Simulation summary

rSCAN run on Li5O5Ta (C2/m), -0.8% [100] uniaxial strain (remark: doubtful) finished: harmonic average of the effective mass of holes over crystal directions = 1.831 m0
SevenNet-l3i5 (machine-learned potential) run on ORuS (Pmn21) finished: enthalpy of formation = -0.35 eV/atom
PET-MAD-S 1.6 (machine-learned potential) run on ordered Cd0.5Zn0.5S (P3m1), biaxial ε_∥ = +3%, (0001) plane finished: total energy per atom referenced to zero strain = 13.36 meV atom⁻¹, average in-plane stress (tensile positive) = 3.096 GPa
DFT-HSE06 run on Sn2SSe3, sheet finished: valence band maximum below the vacuum level = 6.57 eV
DFT-PBE run on AlCu (Pmmn) finished: DOS near E_F (about ±0.2 eV) = 0.255 states/eV per atom, average v_F = 8.457 10⁵ m/s
DFT-PBE run on SiO2 (Fd-3m), +2.4% uniaxial strain along [001] (remark: doubtful) finished: harmonic average of the effective mass of holes over crystal directions = 1.400 m0
DFT-PBE run on BiTaSe4 (I41/amd) finished: electron band mass = 2.39 m0
PBE+U run on Ge3O8Zr (Cmmm) finished: theoretical smallest direct gap = 1.922 eV
DFT-PBE run on alpha-O4Sr2V finished: magnetic moment = 0.12 Bohr magnetons per atom
SCAN run on SnO (Cmce) (remark: doubtful: it includes the strain energy of another functional's geometry) finished: enthalpy of formation = -1.25 eV/atom [observed: SnO (P4/nmm): formation enthalpy = -280.7 kJ/mol, or -1.455 eV/atom (298 K)]
PBE+D3(BJ) run on As8Te9 (R-3m), -1.5% biaxial strain parallel to (0001), zero out-of-plane strain finished: nearest-neighbor distance averaged over all atoms = 2.808 angstrom, shortest As–neighbor distance in the first coordination shell = 2.609 angstrom, distance from arsenic to the furthest atom in its first coordination sphere = 2.941 angstrom
DFT-r2SCAN run on Sr2HfSnO6 (Fm-3m) finished: enthalpy of formation = -3.14 eV/atom
PET-OMat-S (machine-learned potential) run on ordered ZnS0.8Se0.2 (R3m) finished: enthalpy of formation = -0.79 eV/atom
DFT-PBE run on BiInSeTe2, two-dimensional structure finished: theoretical E_gap = 0.76 eV
DFT (LDA) run on CdCl4Ni (C2/m), +1.2% [010] uniaxial strain finished: cell volume per atom = 20.2 Å3/atom
DFT-PBEsol run on ordered Hf0.25Zr0.25Ti0.5Si (Pmmm) finished: DOS near E_F (about ±0.2 eV) = 0.551 states/eV per atom
DFT-PBE run on BiKO6SrTi (F-43m) finished: theoretical density = 5.870 g cm⁻³, nearest-neighbor distance averaged over all atoms = 2.167 angstrom, lattice parameter a = 8.157 angstrom, average of the 6 shortest interatomic distances from the Ti site = 1.970 angstrom
DFT (LDA) run on GaPSe3 (R-3) finished: c33 = 32.90 GPa, c44 = 10.32 GPa, VRH Poisson's ratio = 0.318
DFT-PBEsol run on AsS3Tl3 (R3m), biaxial ε_∥ = -2%, (11-20) plane finished: harmonic average of the effective mass of holes over crystal directions = 0.519 m0, total energy per atom referenced to zero strain = 2.092 meV atom⁻¹, average in-plane stress (tensile positive) = -0.512 GPa
DFT-PBEsol run on O6PbSrTi2 (P4/mmm), biaxial ε_∥ = -2%, (001) plane finished: harmonic average of the effective mass of holes over crystal directions = 0.744 m0, total energy per atom referenced to zero strain = 12.33 meV atom⁻¹, average in-plane stress (tensile positive) = -8.264 GPa
revPBE+D3(BJ) run on rhombohedral AlLaO3 finished: cell volume per atom = 10.9 Å3/atom [observed: volume = 10.85 Å³/atom (diffraction)]
DFT-PBEsol run on Gd2MoO8Si (I-4), biaxial ε_∥ = +1.5%, (001) plane finished: lattice parameter a = 5.141 angstrom, c = 10.92 angstrom, theoretical density = 6.518 g cm⁻³, nearest-neighbor distance averaged over all atoms = 1.834 angstrom, shortest O–neighbor distance in the first coordination shell = 1.678 angstrom, distance from oxygen to the furthest atom in its first coordination sphere = 1.785 angstrom
WC run on alpha-LiFeO2-type InLiO2, +3% biaxial strain parallel to (001), zero out-of-plane strain finished: theoretical E_gap = 1.79 eV [observed: InLiO2 (I41/amd): optical gap = 4.0 eV (from a Tauc plot, at an unstated temperature, by diffuse reflectance, on a powder)]
BLYP run on Ru2Co2NiSi10 (Cm) (remark: doubtful: it includes the strain energy of another functional's geometry) finished: enthalpy of formation = -0.10 eV/atom
DFT-PBE run on BeCd2HgTe4 (Pm), +0.75% biaxial strain in the (010) plane finished: distance from mercury to the furthest atom in its first coordination sphere = 2.884 angstrom, strain perpendicular to the (010) plane = -0.598 %
HSE06@PBE run on Ge2HfO8Sn (Cmm2), +2.25% biaxial strain parallel to (001), zero out-of-plane strain finished: theoretical E_gap = 3.18 eV
MACE-MPA-0+D3(BJ) (machine-learned potential) run on ordered Sc0.4Ga0.4Al0.2N (C2/m) finished: enthalpy of formation = -1.14 eV/atom
HSE06@PBE run on zinc-blende ZnS (F-43m) finished: theoretical smallest direct gap = 3.151 eV [observed: band gap = 3.7 eV (zinc blende)]
MACE-MPA-0 (machine-learned potential) run on MoRe3 (P63/mmc) finished: enthalpy of formation = 0.11 eV/atom
GW (G0W0 from PBE) run on Al4As5In2P (Cm) finished: theoretical smallest direct gap = 2.021 eV
HSE06+D3(BJ) run on wurtzite AlN finished: theoretical E_gap = 5.54 eV [observed: band gap = 6.0 eV (wurtzite, 300 K)]
DFT-PBE run on InGaAl2O6 (R3), +2.4% biaxial strain in the (0001) plane finished: electron band mass = 0.27 m0